{"compound": "AlN", "space_group": "Fm-3m", "method": "DFT (LDA)", "remark": "without LO-TO splitting", "highest optical phonon frequency at Γ [cm-1]": 479, "measured": "AlN (F-43m): highest zone-centre phonon = 646 cm⁻¹ (film, infrared spectroscopic ellipsometry)"}
{"compound": "hexagonal AuInO₂", "space_group": "P6₃/mmc", "method": "DFT-PBEsol", "remark": "without LO-TO splitting", "highest optical phonon frequency at Γ [cm-1]": 659}
{"compound": "orthorhombic RuS₄Sn", "space_group": "Cmmm", "method": "PET-OMat-S (machine-learned potential)", "remark": "without LO-TO splitting", "highest optical phonon frequency at Γ [cm-1]": 386}
{"compound": "L12 Al₃Sc", "system": "(001) in-plane biaxial strain of +1.5%", "method": "PET-OMat-S (machine-learned potential)", "remark": "without LO-TO splitting", "highest optical phonon frequency at Γ [cm-1]": 324}
{"compound": "ZrS2", "system": "sheet", "method": "DFT-PBE", "remark": "without LO-TO splitting", "highest optical phonon frequency at Γ [cm-1]": 334}
{"compound": "cubic ordered Ga₀.₇₅Al₀.₂₅N", "space_group": "P4̄3m", "system": "(001) in-plane biaxial strain of +0.8%", "method": "PET-MAD-S 1.6+D3(BJ) (machine-learned potential)", "remark": "without LO-TO splitting", "highest optical phonon frequency at Γ [cm-1]": 711}
{"compound": "tetragonal CsHf₂LaO₆", "space_group": "P4/mmm", "method": "DFT-PBE", "remark": "without LO-TO splitting", "highest optical phonon frequency at Γ [cm-1]": 736}
{"compound": "beta-AlLi", "system": "(001) in-plane biaxial strain of +0.75%", "method": "SevenNet-l3i5 (machine-learned potential)", "remark": "without LO-TO splitting", "highest optical phonon frequency at Γ [cm-1]": 373}
{"compound": "trigonal ordered Mg₀.₂₅Cd₀.₅Zn₀.₂₅O", "space_group": "P3m1", "method": "MACE-MPA-0 (machine-learned potential)", "remark": "without LO-TO splitting", "highest optical phonon frequency at Γ [cm-1]": 541}
{"compound": "Ga2BP3", "space_group": "P3m1", "method": "DFT-PBEsol", "remark": "without LO-TO splitting", "highest optical phonon frequency at Γ [cm-1]": 718}
{"compound": "hexagonal Ba₂Cl₂PRb", "space_group": "P6̄m2", "method": "DFT-PBE", "remark": "without LO-TO splitting", "highest optical phonon frequency at Γ [cm-1]": 241}
{"compound": "rhombohedral GaO₃Sc", "space_group": "R32", "method": "MACE-MPA-0 (machine-learned potential)", "remark": "without LO-TO splitting", "highest optical phonon frequency at Γ [cm-1]": 628}
{"compound": "Fe2CuNi5", "space_group": "Pmmm", "method": "SevenNet-0 (machine-learned potential)", "remark": "without LO-TO splitting", "highest optical phonon frequency at Γ [cm-1]": 277}
{"compound": "rhombohedral Pb₃Se₄Zn", "space_group": "R3̄m", "method": "GFN1-xTB (tight binding)", "remark": "without LO-TO splitting", "highest optical phonon frequency at Γ [cm-1]": 189}
{"compound": "VFe2Al", "space_group": "Fm-3m", "system": "+2% biaxial strain in the (110) plane", "method": "DFT-PBE", "remark": "without LO-TO splitting", "highest optical phonon frequency at Γ [cm-1]": 373}
{"compound": "CdCl₂", "system": "two-dimensional crystal, uniaxially strained in-plane by +3%, normal to a shortest lattice vector, remaining dimensions unchanged", "method": "DFT-PBE", "remark": "without LO-TO splitting", "highest optical phonon frequency at Γ [cm-1]": 217}